Calculations on Mg$_{2}$TaN$_{3}$ (space group C2/c) with hybrid DFT (HSE06) yield a mean atomic volume of 12.2 Å3/atom.

Calculations on Na$_{6}$UMg$_{2}$P (space group Pmmn) with DFT (r2SCAN) yield a mean atomic volume of 33.0 Å3/atom.

With hybrid DFT (HSE06), we obtain for YInTe2 (space group R-3m) a mean atomic volume of 34.2 Å3/atom.

With HSE06+D3, we obtain for LaI3 (space group P63/mmc) a mean atomic volume of 47.0 Å3/atom.

Calculations on YNiO3 (space group Pnma) with r²SCAN+rVV10 yield a mean atomic volume of 10.4 Å3/atom.

With DFT (PBE), we obtain for NaMnCrCl6 (space group P-31c) a mean atomic volume of 22.1 Å3/atom.

Calculations on SrAuBi (space group P63mc) with DFT (r2SCAN) yield a mean atomic volume of 29.9 Å3/atom. Experimentally, SrAuBi (P63/mmc) has a volume of 28.80 Å³/atom (diffraction).

With r²SCAN+U, we obtain for K2MnCl5 (space group Pnma) a mean atomic volume of 26.0 Å3/atom.